Simulation summary

According to r2SCAN+rVV10, HgIrCl6 in C2 has a net magnetic moment of 0.12 μB per atom.
At the DFT (r2SCAN) level, tetragonal Fe4Ni15Rh in P4/mmm shows a net magnetic moment of 1.23 μB per atom.
At the r2SCAN+U level, trigonal Ba2Zn2Ga2Cr7Sn2O22 in P-3m1 shows a net magnetic moment of 0.38 μB per atom.
At the DFT (r2SCAN) level, Ga3Pu(BO3)4 in C2 shows a net magnetic moment of 0.25 μB per atom.
According to r2SCAN+U, Ag7CrF12 in R-3 has a net magnetic moment of 0.05 μB per atom.
At the DFT (r2SCAN) level, Ni2CoS3 in P3m1 shows a net magnetic moment of 0.00 μB per atom.
At the r2SCAN+U level, tetragonal BaPuF5 in P4/mmm shows a net magnetic moment of 0.00 μB per atom.
At the DFT (r2SCAN) level, monoclinic KNp(AsO4)2 in C2/m shows a net magnetic moment of 0.17 μB per atom.
At the DFT (r2SCAN) level, tetragonal Ni15PdZn4 in P4/mmm shows a net magnetic moment of 0.38 μB per atom.
At the DFT (r2SCAN) level, tetragonal Mn3Zn in P4/mmm shows a net magnetic moment of 0.94 μB per atom.
According to DFT (r2SCAN), trigonal Ba3YNb2O9 in P-3m1 has a net magnetic moment of 0.00 μB per atom.
At the r2SCAN+rVV10 level, triclinic RuBrF4 in P1 shows a net magnetic moment of 0.00 μB per atom.
At the DFT (r2SCAN) level, orthorhombic YFe6Ga6 in Immm shows a net magnetic moment of 1.01 μB per atom. Experiment gives YFe6Ga6 (alloy, I4/mmm) a saturation moment per atom of 0.6615 μB (magnetization).
At the DFT (r2SCAN) level, CoNi5Ga2 in Pbam shows a net magnetic moment of 0.39 μB per atom.
According to r2SCAN+rVV10, Cs4KPu3Cl12 in Im-3m has a net magnetic moment of 0.85 μB per atom.
According to DFT (r2SCAN), rhombohedral Sc4C2Bi in R-3m has a net magnetic moment of 0.00 μB per atom.